{"formula": "α-SnO", "case": "2D form, layer count 1", "xc": "PBE+D3(BJ)", "enthalpy of formation [eV atom⁻¹]": -1.18}
{"formula": "kieserite-type MgH2SeO5", "xc": "PBE", "average volume per atom [A^3/atom]": 11.3}
{"formula": "AlB2P2As", "sg": "P3m1", "case": "(11-20) surface, t_film = 10.0 Å", "xc": "PBEsol", "calculated bandgap [eV]": 0.00}
{"formula": "ordered Cd0.5Hg0.5Se0.5Te0.5", "sg": "R3m", "case": "Ga substitutional on Hg, 1 of 7 replaced", "xc": "PBE", "unit-cell edge length a [Å]": 4.553, "cell length c [Å]": 22.22, "average of the 4 shortest interatomic distances from the doping site [Å]": 2.632, "lattice volume change on a per-atom basis [%]": -0.282}
{"formula": "3R-NbS2", "case": "2D form, 3-layer-thick film", "xc": "r²SCAN+D3(BJ)", "cleavage energy Ecl [J m⁻²]": 0.47}
{"formula": "marcasite FeTe2", "xc": "SevenNet-0 (machine-learned potential)", "average volume per atom [A^3/atom]": 21.3, "measured": "volume = 21.44 Å³/atom (diffraction)"}
{"formula": "CdHfAs2O8", "sg": "I-4m2", "case": "(1 0 0) surface, t_film = 6.9 Å", "xc": "PBEsol", "mean nearest-neighbour distance [Å]": 1.792, "film thickness (nucleus to nucleus) [Å]": 6.113, "minimum distance between any two atoms [Å]": 1.665}
{"formula": "ordered Si0.5Sn0.5", "sg": "P63mc", "case": "(11-20) surface, d_slab = 4.2 Å, hydrogen termination", "xc": "PBEsol", "surface energy referenced to the bulk and molecular H2 [J m⁻²]": 0.298}
{"formula": "CsZr2As2", "sg": "I4/mmm", "case": "(1 0 0) surface, t_film = 9.1 Å", "xc": "PBEsol", "calculated bandgap [eV]": 0.00}
{"formula": "Zr6CN5", "sg": "Cmmm", "case": "(0 1 0) surface, t_film = 6.9 Å", "xc": "PBE", "density of states N(E) averaged over approximately EF ± 0.2 eV [states/eV per atom]": 0.255}
{"formula": "ScInO3", "sg": "R3c", "xc": "SevenNet-l3i5 (machine-learned potential)", "VRH shear modulus G [GPa]": 64.54, "isotropic Young's modulus in the Voigt–Reuss–Hill (VRH) scheme [GPa]": 170.7, "C11 [GPa]": 265.9, "C12 [GPa]": 137.2, "C13 [GPa]": 110.3, "C33 [GPa]": 211.1}
{"formula": "Ba2Mn2OSe2F2", "sg": "I4/mmm", "case": "(1 0 0) surface, t_film = 4.2 Å", "xc": "PBEsol", "γ_surf [J m⁻²]": 0.57}